Cu2GaAlO4 (space group C2/m), under +2.4% of biaxial strain in the (10-10) plane; AM05; theoretical largest eigenvalue gap in the neighborhood of the Fermi level 1.147 eV; theoretical E_LUMO − E_HOMO 1.147 eV; vs experimental value: unstrained CuAl0.5Ga0.5O2 (alloy, R-3m): band gap = 2.84 eV (optical absorption)
Li6ZnCl8 (space group Fm-3m), point defect F_i⁰, cell size N_atoms = 30; HSE06@PBE; theoretical largest eigenvalue gap in the neighborhood of the Fermi level 3.472 eV; theoretical E_LUMO − E_HOMO 1.923 eV; net μ_spin per cell 1 Bohr magnetons; maximum atom-resolved spin moment 0.245 Bohr magnetons
rutile GeO2 (space group P42/mnm), point defect V_O⁰, cell size N_atoms = 24; DFT (PBEsol); theoretical largest eigenvalue gap in the neighborhood of the Fermi level 1.323 eV; theoretical E_LUMO − E_HOMO 1.323 eV; vs experimental value: undoped GeO2 (rutile, P42/mnm): band gap = 4.6 eV (single crystal, spectroscopic ellipsometry)
ZrGeO4 (space group I-4m2), point defect Nb_Zr, substituted fraction x = 1/5; HSEsol; theoretical largest eigenvalue gap in the neighborhood of the Fermi level 3.850 eV; theoretical E_LUMO − E_HOMO 0.849 eV; net μ_spin per cell 0.987 Bohr magnetons; maximum atom-resolved spin moment 0.768 Bohr magnetons
ZrO2 (space group P42/nmc), Hf substituting for Zr, 1 in 8; HSE06@PBE; theoretical largest eigenvalue gap in the neighborhood of the Fermi level 6.105 eV; theoretical E_LUMO − E_HOMO 6.105 eV; vs experimental value: undoped ZrO2 (tetragonal, P42/nmc): band gap = 5.8 eV
Sc2InN3 (space group P-3m1), point defect O_N (next to 3 In and 3 Sc), substituted fraction x = 1/12; DFT (r2SCAN); theoretical largest eigenvalue gap in the neighborhood of the Fermi level 1.450 eV; theoretical E_LUMO − E_HOMO 0.000 eV
TiSiC2 (space group P3m1), point defect Ta_Ti (site 2 of 3), substituted fraction x = 1/9; DFT-LDA (remark: doubtful: the moment doesn't fit the electron count, so bands are partly filled on this k-mesh); theoretical largest eigenvalue gap in the neighborhood of the Fermi level 0.493 eV; theoretical E_LUMO − E_HOMO 0.000 eV
CaF2 (space group Fm-3m); DFT (PBEsol); theoretical largest eigenvalue gap in the neighborhood of the Fermi level 6.929 eV; theoretical E_LUMO − E_HOMO 6.929 eV; vs experimental value: band gap = 12.6 eV
Ba2CaWO6 (space group I4/m); DFT (PBE); theoretical largest eigenvalue gap in the neighborhood of the Fermi level 2.937 eV; theoretical E_LUMO − E_HOMO 2.937 eV; vs experimental value: band gap = 3.6 eV (powder, diffuse reflectance)
In2GaP3 (space group Imm2), point defect Zn_In, substituted fraction x = 1/10; DFT (r2SCAN); theoretical largest eigenvalue gap in the neighborhood of the Fermi level 1.349 eV; theoretical E_LUMO − E_HOMO 0.000 eV
SnGe2O6 (space group C2/c), point defect Ga_Sn, substituted fraction x = 1/4; DFT (r2SCAN); theoretical largest eigenvalue gap in the neighborhood of the Fermi level 3.175 eV; theoretical E_LUMO − E_HOMO 0.000 eV
1T-SnSe2, point defect Ge_Sn, substituted fraction x = 1/9; PBE0@PBE; theoretical largest eigenvalue gap in the neighborhood of the Fermi level 1.512 eV; theoretical E_LUMO − E_HOMO 1.512 eV; vs experimental value: undoped SnSe2 (CdI2 type, P-3m1): band gap = 1.03 eV (single crystal, 77 K, indirect, forbidden transitions, phonon energy ignored, optical absorption edge)
Mg4ZnO5 (space group C2/m), Cu substituting for Mg (site 2 of 2), 1 in 20; PBE0 (remark: doubtful); theoretical largest eigenvalue gap in the neighborhood of the Fermi level 4.191 eV
ordered Sb2Se1.5Te1.5, point defect Bi_Te (site 2 of 3) in a sheet, 16.7% Bi-doped; hybrid DFT (HSE06); theoretical largest eigenvalue gap in the neighborhood of the Fermi level 0.679 eV; theoretical E_LUMO − E_HOMO 0.000 eV
ordered GaP0.5As0.5 (space group R3m), point defect P_As⁰ (site 1 of 2), cell size N_atoms = 32; DFT (PBEsol); theoretical largest eigenvalue gap in the neighborhood of the Fermi level 0.993 eV; theoretical E_LUMO − E_HOMO 0.993 eV; vs experimental value: undoped GaP0.5As0.5 (alloy, F-43m): band gap = 2.05 eV
In2Ga2SSe3 (space group P3m1), neutral Li interstitial, 32-atom cell; PBE+D3(BJ); theoretical largest eigenvalue gap in the neighborhood of the Fermi level 0.559 eV; theoretical E_LUMO − E_HOMO 0.000 eV